Computed values

Crystal & Symmetry & Case & experiment & Functional & Remark & Result \\
\hline
beryllium zinc sulfide BeZnS$_2$ & Pmc2$_1$ & - & - & PET-MAD-S 1.6 (machine-learned potential) & - & bulk elastic modulus 84 GPa \\
Te & R-3 & - & Te (A8, P3121): density = 6.23 g/cm³ (X-ray) & r2SCAN meta-GGA & - & density 5.747 g/cm3; mean nearest-neighbor separation 2.841 Å; cell length a 12.29 Å; lattice constant c 5.074 Å; shortest distance between tellurium and a neighbouring atom 2.841 Å \\
ordered Mg$_{0.5}$Zn$_{0.5}$S & P3m1 & uniaxially strained by +1% along [1$\bar{1}$00] & - & RS-DDH & - & calculated min. direct gap 4.093 eV \\
BaTlS6I & P-6m2 & - & - & HSE06 hybrid DFT & - & bulk elastic modulus 13 GPa \\
BaSi2 & P6/mmm & - & BaSi2 (orthorhombic, Pnma): highest zone-centre phonon = 486 cm⁻¹ (film, Raman microscopy) & BEEF-vdW & without LO-TO splitting & highest optical phonon frequency at Γ 413 cm-1 \\
Pt3Cd & R-3m & - & - & HSEsol+SOC & - & calculated band gap 0.00 eV \\
silver calcium lead chloride Ag$_2$CaPbCl$_6$ & R3 & - & - & revTPSS & doubtful: it includes the strain energy of another functional's geometry & formation energy per atom -1.21 eV atom⁻¹ \\
lanthanum zirconium copper antimonide LaZrCu$_2$Sb$_2$ & P$\bar{3}$m1 & - & - & HSE06 hybrid DFT & - & formation energy per atom -0.73 eV atom⁻¹ \\
sodium indium sulfide NaInS$_2$ & P$\bar{3}$m1 & - & - & PET-OMat-S (machine-learned potential) & - & bulk elastic modulus 44 GPa \\
MgY2ScN & P4/mmm & - & - & HISS & without LO-TO splitting & highest optical phonon frequency at Γ 425 cm-1 \\
Ru-Ni-Al compound Ru$_2$NiAl$_3$ & Cmmm & - & - & HSE06 hybrid DFT & - & lowest optical-branch frequency at the BZ center (negative for an imaginary mode) 165.3 cm-1 \\
Al5As2P3 & R3m & - & - & r2SCAN meta-GGA & - & orientationally averaged effective hole mass (harmonic average) 0.377 m0 \\
Hf-Mn-Rh compound Hf$_2$MnRh & P4/mmm & - & - & rSCAN & - & calculated band gap 0.00 eV \\
Mg-Ni-Cu compound MgNiCu & Imma & - & - & DFT (PBEsol) & - & aggregate compressional wave velocity V$_P$ 5.660 km s⁻¹; polycrystalline transverse sound velocity 3.011 km s⁻¹; θ$_D$^el 422.9 K \\
tin selenide SnSe$_2$ & Fdd2 & - & SnSe2 (P-3m1): band gap = 1.03 eV (n-type) & SCAN & - & calculated band gap 1.77 eV \\
titanium platinum silicide TiPtSi & F$\bar{4}$3m & - & - & r2SCAN meta-GGA & - & density 8.900 g/cm3; mean nearest-neighbor separation 2.542 Å; cell length a 5.870 Å; shortest distance between platinum and a neighbouring atom 2.542 Å \\
ordered W$_{0.75}$Mo$_{0.25}$S$_{1.25}$Se$_{0.75}$ & P3m1 & uniaxially strained by +1.6% along [11$\bar{2}$0] & - & B3LYP & - & calculated band gap 1.35 eV \\
Sn2Si3Ge3 & Pm & - & - & r2SCAN meta-GGA & without LO-TO splitting & highest optical phonon frequency at Γ 395 cm-1 \\
Mg-La-Pd compound Mg$_2$La$_2$Pd & I4/mmm & ε$_{biax}$ = +1.5% in the (001) plane & - & HSE06 hybrid DFT & - & atomic volume 27.8 Å³ per atom \\
Y2AlN3 & Immm & - & - & PBE0+SOC & - & calculated band gap 2.35 eV \\
sodium thallium bromide Na$_3$Tl$_2$Br$_5$ & C2/m & - & - & PET-MAD-S 1.6 (machine-learned potential) & - & atomic volume 31.3 Å³ per atom \\
NaGaP2Se3S3 & P1 & - & - & M08-SO & - & calculated band gap 4.46 eV \\
magnesium copper aluminum silicide Mg$_3$CuAl$_3$Si$_2$ & P$\bar{6}$2m & - & - & DFT (PBEsol) & - & bulk elastic modulus 80 GPa \\
ordered InAs$_{0.25}$P$_{0.25}$Sb$_{0.5}$ & Cm & - & - & SevenNet-l3i5 (machine-learned potential) & - & aggregate compressional wave velocity V$_P$ 3.592 km s⁻¹; polycrystalline transverse sound velocity 1.869 km s⁻¹; θ$_D$^el 195.9 K \\
Rh-Cd compound Rh$_3$Cd & P6$_3$/mmc & - & - & HSE06 hybrid DFT & doubtful & DOS near E$_F$ (about ±0.2 eV) 0.560 states/eV per atom \\
Ga3AlN3P & R3m & - & - & DFT (PBEsol) & - & atomic volume 13.1 Å³ per atom \\
Pt5Zn3 & R-3m & - & - & DFT (PBEsol) & - & atomic volume 14.4 Å³ per atom \\
corundum V2O3 & R-3c & +1% biaxial strain in the (11-20) plane & unstrained V2O3 (R-3c): volume = 9.91 Å³/atom (diffraction) & r2SCAN meta-GGA & doubtful & atomic volume 10.1 Å³ per atom \\
ordered Ga$_{0.5}$Al$_{0.5}$As$_{0.75}$Sb$_{0.25}$ & Cmm2 & - & - & HSE06 hybrid DFT & - & atomic volume 24.4 Å³ per atom \\
francium lutetium telluride FrLuTe$_2$ & P6$_3$/mmc & - & - & PET-MAD-S 1.6 (machine-learned potential) & - & lowest optical-branch frequency at the BZ center (negative for an imaginary mode) 21.68 cm-1 \\
Ba-Ni-Pt compound Ba$_8$NiPt$_3$ & R$\bar{3}$m & - & - & SevenNet-0 (machine-learned potential) & - & mixing enthalpy with respect to R$\bar{3}$m Ba$_2$Pt and R$\bar{3}$m Ba$_2$Ni 1.311 meV/atom \\
Ti2Rh2Co3Ni & Fmmm & +2.4% uniaxial strain along [001], other dimensions held & - & WC & - & DOS near E$_F$ (about ±0.2 eV) 1.196 states/eV per atom \\